Calculated properties

r²SCAN predicts that monoclinic CdAl<sub>4</sub>O<sub>7</sub> [#15] has a volume of 12.2 Å³ per atom.
r²SCAN gives orthorhombic Ba<sub>4</sub>BiInO<sub>8</sub> [#65] a volume of 17.3 Å³ per atom.
r²SCAN gives cuprite (Cu<sub>2</sub>O) a volume of 12.8 Å³ per atom. In the lab, Cu2O (Pn-3m) shows a volume of 12.97 Å³/atom (diffraction).
r²SCANh gives monoclinic BiZn<sub>8</sub>Ta<sub>7</sub>O<sub>28</sub> [#8] a volume of 13.4 Å³ per atom.
r²SCAN+rVV10 predicts that monoclinic AuAl<sub>15</sub>Bi<sub>8</sub>As<sub>8</sub> [#5] has a volume of 26.9 Å³ per atom.
r²SCAN+rVV10 gives monoclinic Cs<sub>3</sub>Te<sub>2</sub>S [#12] a volume of 47.0 Å³ per atom.
r²SCAN+rVV10 predicts that hexagonal YZnSn [#194] has a volume of 22.8 Å³ per atom.
r²SCAN+rVV10 gives monoclinic Cu<sub>2</sub>ZnSiTe<sub>2</sub>Se<sub>2</sub> [#5] a volume of 23.5 Å³ per atom.
r²SCAN predicts that FeGa2Al6 [P-62m] has a volume of 15.4 Å³ per atom.
r²SCAN+U gives orthorhombic Sr<sub>2</sub>CrO<sub>4</sub> [#71] a volume of 13.0 Å³ per atom. As measured, Sr2CrO4 (Pna21) has a volume of 14.80 Å³/atom (diffraction).
r²SCAN gives Co2Ge3Se3 [R-3] a volume of 17.8 Å³ per atom. Measurements on Co2Ge3Se3 (R3) find a volume of 17.86 Å³/atom (diffraction).
rev-vdW-DF2 predicts that monoclinic ordered Zr<sub>0.875</sub>Ti<sub>0.125</sub>Mo<sub>2</sub>O<sub>8</sub> [#12] has a volume of 16.2 Å³ per atom.
HSE06+D3 gives GeAs2 [Pbam] a volume of 22.1 Å³ per atom.
r²SCAN+rVV10 predicts that zinc-blende ZnSe [F-43m] has a volume of 22.5 Å³ per atom. Measurements on it find a volume of 22.55 Å³/atom (diffraction).
r²SCAN predicts that orthorhombic NbFeBe [#74] has a volume of 12.4 Å³ per atom.
PBEsol predicts that orthorhombic CaVO3 [Pnma] has a volume of 10.4 Å³ per atom.
r²SCAN+U predicts that monoclinic TiV<sub>3</sub>O<sub>9</sub> [#12] has a volume of 11.9 Å³ per atom.
r²SCAN+rVV10 gives monoclinic Ba<sub>2</sub>LaNbO<sub>6</sub> [#12] a volume of 16.0 Å³ per atom. In experiments on it, the volume is 15.61 Å³/atom (300 K, diffraction).
r²SCAN+U gives lambda-MnO<sub>2</sub> a volume of 10.9 Å³ per atom. Experimentally, MnO2 (P42/mnm) has a volume of 9.30 Å³/atom (diffraction).
r²SCAN gives trigonal V<sub>6</sub>Ga<sub>2</sub>C<sub>4</sub>S [#156] (spin-unpolarized) a volume of 11.1 Å³ per atom.
r²SCAN gives triclinic TlIn<sub>3</sub>Al<sub>8</sub>P<sub>12</sub> [#1] a volume of 22.1 Å³ per atom.
r²SCAN predicts that triclinic Ag<sub>4</sub>Ir<sub>3</sub>Re(SO<sub>4</sub>)<sub>8</sub> [#2] has a volume of 12.7 Å³ per atom.
r²SCAN predicts that monoclinic RbTaO<sub>3</sub> has a volume of 16.7 Å³ per atom. As measured, RbTaO3 (C2/m) has a volume of 16.53 Å³/atom (diffraction).
r²SCAN+U predicts that Mn2VO5 [Pnma] has a volume of 12.3 Å³ per atom.